First-principles data

With RS-DDH, we obtain for MgCdTeS (space group Pm) a theoretical band-gap energy of 2.2 eV.

Calculations on TaNbVN₃ (space group P3) with vdW-DF-cx yield a theoretical band-gap energy of 0.0 eV.

With vdW-DF2, we obtain for Al2NP (space group R3m) (at 5 GPa) a theoretical band-gap energy of 0.0 eV.

With evGW0@r2SCAN, we obtain for BeCuP (space group F4̄3m) a theoretical band-gap energy of 1.1 eV.

With hybrid DFT (HSE06), we obtain for Mg₃TaPd₄ (space group P4/mmm) a theoretical band-gap energy of 0.0 eV.

Calculations on MgO₂ (space group Pa3̄) with optB88-vdW yield a theoretical band-gap energy of 3.8 eV. Experimentally, MgO2 (Pa-3) has an optical gap of 4.41 eV (nanostructure, UV-Vis absorption).

Calculations on V2In (space group I4/mmm) (-1.5% uniaxial strain along [001]) with hybrid DFT (HSE06) yield a theoretical band-gap energy of 0.0 eV.

Calculations on LaY₂Tl₃Se₆ (space group C2/m) with hybrid DFT (HSE06) yield a theoretical band-gap energy of 2.0 eV.

With HSE12, we obtain for TiTa₂Nb₃C₃ (space group R3) a theoretical band-gap energy of 0.0 eV.

Calculations on InGa₃Al₄N₈ (space group P3m1) with DD-PBE0 yield a theoretical band-gap energy of 2.9 eV.

With hybrid DFT (HSE06), we obtain for SnSi₅ (space group P3m1) (biaxial ε∥ = +3%, (0001) plane) a theoretical band-gap energy of 0.8 eV.

With HSEsol, we obtain for chalcopyrite CuGaSe₂ a theoretical band-gap energy of 1.4 eV. In experiments on it, the band gap is 1.69 eV (295 K, E0(A) transition).

Calculations on In₃AlP₄ (space group Pmm2) with WC yield a theoretical band-gap energy of 1.0 eV. Experimentally, In3AlP4 (alloy, P63mc) has a band gap of 2.05 eV (nanostructure, 300 K, cathodoluminescence).

Calculations on cristobalite-type PNO (space group I2₁2₁2₁) (biaxial ε∥ = -1%, (010) plane) with mTASK yield a theoretical band-gap energy of 7.2 eV.

With hybrid DFT (HSE06), we obtain for CaBiS₂Br (space group C2/m) (+3% biaxial strain in (010), no Poisson relaxation) a theoretical band-gap energy of 2.7 eV.

With hybrid DFT (HSE06), we obtain for NbW4Mo (space group C2/m) (+3% uniaxial strain along [010], other dimensions held) a theoretical band-gap energy of 0.0 eV.

With r2SCANh, we obtain for Cd₂OS (space group P3m1) (under 1 GPa pressure) a theoretical band-gap energy of 0.5 eV.

Calculations on CaZrGeO₅ (space group C2/c) (biaxial ε∥ = -1.6%, (001) plane) with DFT (PBEsol) yield a theoretical band-gap energy of 3.9 eV.

Calculations on ScInW₂O₈ (space group P3̄m1) (under 8 GPa pressure) with TASK yield a theoretical band-gap energy of 2.7 eV.

With r2SCANh, we obtain for SiSn (space group P63mc) (+2% biaxial strain in the (0001) plane, other dimensions held) a theoretical band-gap energy of 0.7 eV.

With DD-RSH-CAM, we obtain for BaLaAgS₃ (space group Cmcm) a theoretical band-gap energy of 3.2 eV.

With hybrid DFT (HSE06), we obtain for MgB₂GeN₄ (space group I4̄2m) (under uniaxial strain of -1.2% in the [100] direction) a theoretical band-gap energy of 4.4 eV.

With r2SCAN+rVV10, we obtain for SrCa₂Si (space group P4/mmm) a theoretical band-gap energy of 0.0 eV.

With B3PW91, we obtain for MgGeP₂O₈ (space group C2/m) (under uniaxial strain of -1% in the [001] direction) a theoretical band-gap energy of 5.7 eV.